NaGaS₂ (space group #187) by DFT-LDA → volume 23.0 Å³ per atom
ordered CdSe₀.₅Te₀.₅ (space group #160) by Stillinger-Weber (force field) → elastic constant C44 22.52 GPa, Poisson's ratio (Hill average) 0.281, longitudinal speed of sound in a polycrystal 3.701 km/s, transverse speed of sound in a polycrystal 2.042 km/s, elastic Debye temperature 216.3 K
LiBeN (space group #14) by HSE06@PBE → theoretical band gap 3.90 eV
GaSbTe₃, two-dimensional (2D) nanosheet, at the lattice parameters of InSbTe₃ by DFT (PBEsol) → mean distance to the nearest neighbour 2.911 Å, height between the outermost atoms 6.736 Å, mean distance from the Ga site to its 6 nearest neighbours 2.912 Å
Y₂ZnO₄ (space group #160), (11-20) biaxial strain, ε = -1.5% by revPBE (remark: doubtful) → hole mass (harmonic mean over directions) 2.193 m_e
zinc-blende SiGe (space group F-43m) by MACE-MPA-0 (machine-learned potential) → Vickers hardness (empirical estimate) 6.478 GPa, longitudinal speed of sound in a polycrystal 5.862 km/s, transverse speed of sound in a polycrystal 3.337 km/s, elastic Debye temperature 395.9 K
In₂ZnSnO₄ (space group #164) by MACE-MPA-0 (machine-learned potential) (remark: doubtful: it relaxed to a cell whose proportions differ from the given one's by over 8%) → elastic constant C44 2.63 GPa, Poisson's ratio (Hill average) 0.323
alpha-BeO, uniaxial strain ε = +0.8% along [0001] by DFT (PBEsol) → lowest optical phonon at the zone centre (negative if imaginary) 321.4 cm⁻¹, mean electronic relative permittivity 3.127; vs experimental value: unstrained BeO (wurtzite, P63mc): electronic permittivity = 2.95
Ag₃PS₃ (space group #161) by PET-OMat-S (machine-learned potential) (remark: without LO-TO splitting) → highest zone-center phonon 416 cm⁻¹
FeCoPd (space group #107) by DFT (PBE) → density of states within about 0.2 eV of the Fermi level 0.810 states/eV per atom, mean Fermi velocity 3.030 10⁵ m/s, spin polarisation near the Fermi level -65.29 %, largest spin moment on one atom 2.849 μB
LiAuPbAl (space group #216) by DFT (PBEsol) → density of states within about 0.2 eV of the Fermi level 0.420 states/eV per atom, mean Fermi velocity 9.093 10⁵ m/s
ReSSe (space group #187) by PBE+D3(BJ) → volume 17.9 Å³ per atom
TaWRu (space group P3m1) by DFT (r2SCAN) (remark: doubtful: it includes the strain energy of another functional's geometry) → formation energy 0.18 eV per atom
ordered Sn₀.₃Ge₀.₆Si₀.₁ (space group #160), (0001) biaxial strain, ε = +0.5% by GFN1-xTB (tight binding) → volume 26.6 Å³ per atom
CuS (space group P42/mmc) by DFT (PBE) → volume 18.4 Å³ per atom; vs experimental value: CuS (P63/mmc): volume = 16.97 Å³/atom (diffraction)
cubic AlP, (110) biaxial strain, ε = +1.6% by DFT (PBE) → hole mass (harmonic mean over directions) 0.344 m_e, energy relative to the unstrained cell 5.585 meV/atom, mean in-plane stress, positive in tension 2.692 GPa
Nb₃Pb (space group #221) by DFT (r2SCAN) → volume 19.2 Å³ per atom; vs experimental value: Nb3Pb (Pm-3n): volume = 18.96 Å³/atom (diffraction)
NiCuAl2 (space group P4/mmm), -2% biaxial strain in the (001) plane by DFT (PBE) → density of states within about 0.2 eV of the Fermi level 0.221 states/eV per atom, mean Fermi velocity 8.930 10⁵ m/s, energy relative to the unstrained cell 4.847 meV/atom, mean in-plane stress, positive in tension -3.027 GPa
Ni₅Zn₄Si (space group #123) by DFT (PBE) → formation energy -0.31 eV per atom
PdNi6Cu2Sn3 (space group P-3m1), -3% biaxial strain in the (0001) plane by DFT (PBEsol) → density of states within about 0.4 eV of the Fermi level 0.535 states/eV per atom, energy relative to the unstrained cell 26.68 meV/atom, mean in-plane stress, positive in tension -11.24 GPa
ordered Mg₀.₅Cd₀.₅O (space group #156) by MACE-MPA-0 (machine-learned potential) → elastic constant C44 23.67 GPa, Poisson's ratio (Hill average) 0.352, longitudinal speed of sound in a polycrystal 5.241 km/s, transverse speed of sound in a polycrystal 2.503 km/s, elastic Debye temperature 343.6 K
HfGeSi4N8 (space group Pm), +1.2% biaxial strain in the (001) plane by SevenNet-l3i5 (machine-learned potential) → energy relative to the unstrained cell 3.250 meV/atom, mean in-plane stress, positive in tension 3.605 GPa
Sn3SiGe4 (space group P3m1), -2.4% biaxial strain in the (11-20) plane by GFN1-xTB (tight binding) → energy relative to the unstrained cell 9.140 meV/atom, mean in-plane stress, positive in tension -1.966 GPa
ZrPbSi₂O₈ (space group #47), under an applied pressure of 10 GPa by DFT (PBEsol) → volume 10.4 Å³ per atom
Hf₅CN₄ (space group #12) by DFT (PBE) → lattice constant a 10.69 Å, lattice constant b 3.224 Å, lattice constant c 7.899 Å, density 13.46 g/cm³, mean distance to the nearest neighbour 2.254 Å, β of the conventional cell 119.5 °
6H-SiC (space group P63mc) by DFT (PBEsol) → volume 10.4 Å³ per atom; vs experimental value: volume = 10.36 Å³/atom (6-layer polytype, diffraction)
cementite (Fe₃C), uniaxial strain ε = -1% along [001] by DFT (PBE) → theoretical band gap 0.00 eV; vs experimental value: unstrained Fe3C (Pnma): band gap = 0 eV (a metal, no gap)
cubic AlAs, (001) biaxial strain, ε = -1.5% by DFT (PBE) (remark: without LO-TO splitting) → highest zone-center phonon 354 cm⁻¹; vs experimental value: unstrained AlAs (zinc blende, F-43m): highest zone-centre phonon = 363 cm⁻¹ (Raman)
FePt3 (space group P4/mmm) by DFT (r2SCAN) → density of states within about 0.4 eV of the Fermi level 0.707 states/eV per atom, largest spin moment on one atom 3.532 μB; vs experimental value: FePt3 (phase not stated): ordered moment = 3.3 μB (for Fe)
Ge2PbC3 (space group P3m1), -2.25% uniaxial strain along [0001] by DFT (r2SCAN) → volume 14.2 Å³ per atom
Ga₃PAs₂ (space group #44) by DFT (PBE) → volume 22.7 Å³ per atom
CoTi₂P₂Cl₂ (space group #8) by PET-OMat-S (machine-learned potential) → formation energy -0.93 eV per atom